Simulation summary

Compound & Symmetry & Case & experimental value & Theory & Cell volume per atom [Å^3/atom] \\
\hline
diamond cubic Sn & - & biaxial ε∥ = +1%, (001) plane & unstrained Sn (Fd-3m): volume = 34.19 Å³/atom (diffraction) & GFN1-xTB (tight binding) & 35 \\
defect chalcopyrite HgGa2Te4 & - & - & - & PBE & 34 \\
KO3Br & R3m & - & volume = 16.95 Å³/atom (diffraction) & PBEsol & 17 \\
γ-MoC & P-6m2 & at p = 10 GPa & - & PET-OMAD-S (machine-learned potential) & 10 \\